Computed values

Q: What does DFT (r2SCAN) give for YAg2CuF8 [No. 2]?
A: The logarithmic volume derivative of the magnetic moment is 0.11 and the K is 75.0 GPa.

Task: estimate the DFT (r2SCAN) result for Dy3Fe2Si3 [No. 63] (remark: 4f moments left out).
Answer: logarithmic volume derivative of the magnetic moment 1.12 and K 91.7 GPa

Q: What does DFT (r2SCAN) give for La3Cu2 [No. 139]?
A: The logarithmic volume derivative of the magnetic moment is 1.84 and the K is 41.6 GPa.

Task: estimate the DFT (r2SCAN) result for Y2CoSn2 [No. 12].
Answer: logarithmic volume derivative of the magnetic moment 1.69 and K 76.3 GPa

Task: estimate the DFT (r2SCAN) result for MnPt2Cu [P4/mmm].
Answer: logarithmic volume derivative of the magnetic moment 0.41 and K 195 GPa

Q: What does DFT (r2SCAN) give for Zr5Bi [No. 65]?
A: The logarithmic volume derivative of the magnetic moment is 4.34 and the K is 94.4 GPa.

Q: What does DFT (r2SCAN) give for Hf3TaFe8 [No. 160]?
A: The logarithmic volume derivative of the magnetic moment is 1.20 and the K is 164 GPa.
Experimentally, Hf3TaFe8 (alloy, P63/mmc) has a bulk modulus of 247 GPa (synchrotron X-ray diffraction to 10 GPa).

Task: estimate the DFT (r2SCAN) result for VNiRuPt [No. 47].
Answer: logarithmic volume derivative of the magnetic moment 5.84 and K 226 GPa